| Formula | Space group | Case | Method | Remark | Result | measured |
|---|---|---|---|---|---|---|
| PbSnSSe | R3m | (11-20) slab, 8.4 Å thick | DFT-PBEsol | - | specific surface energy 0.30 J/m² | - |
| Cd2HgZn2S5 | R3m | - | Stillinger-Weber (force field) | - | G_Hill 35.19 GPa; Hill-averaged Young's modulus 91.77 GPa; single-crystal elastic constant C11 132.5 GPa; single-crystal elastic constant C12 52.97 GPa; single-crystal elastic constant C13 50.26 GPa; single-crystal elastic constant C33 130.5 GPa | - |
| α-germanium | - | (111) slab, 6.7 Å film with H-terminated surfaces | PET-OMat-S (machine-learned potential) | - | surface energy referenced to the bulk and molecular H2 0.213 J/m² | - |
| VFeSb | F-43m | (110) surface, 8.1 Å film | DFT-PBEsol | doubtful | vacuum work function 4.35 eV | - |
| ZrNbCN | R3m | (11-20) slab, 9.6 Å thick | rev-vdW-DF2 | - | calculated Eg 0.00 eV | - |
| InGaO3 | Cm | - | DFT-PBEsol | - | average volume per atom 12.0 A^3/atom | InGaO3 (P63/mmc): volume 11.42 Å³/atom (diffraction) |
| La2ScAlO6 | R-3 | - | DFT-r2SCAN | - | calculated Eg 5.01 eV | - |
| Cd2MgSeTe2 | P3m1 | (11-20) surface, 6.8 Å film | HSE06@PBE | - | EA 3.68 eV | - |
| body-centered cubic potassium metal | - | (110) slab, 7.5 Å thick | DFT-PBEsol | - | D(E) averaged from about 0.2 eV below to about 0.2 eV above EF 0.892 states/eV per atom | - |
| ZrTiN2 | Pmmn | V(Ti)⁰ defect, supercell of 32 atoms | DFT-PBE | - | D(E) averaged from about 0.4 eV below to about 0.4 eV above EF 0.387 states/eV per atom | - |
| ZnSiN2 | R-3m | - | HSE06@PBE | - | calculated Eg 3.62 eV | - |
| costibite (cobalt antimony sulfide) | - | Mn(Co) defect, 1-in-8 replacement | DFT-PBEsol | - | D(E) averaged from about 0.4 eV below to about 0.4 eV above EF 0.331 states/eV per atom; spin polarization P close to the Fermi level -18.15 %; total spin magnetic moment of the cell 1.279 μ_B; maximum local spin moment 1.319 μ_B | - |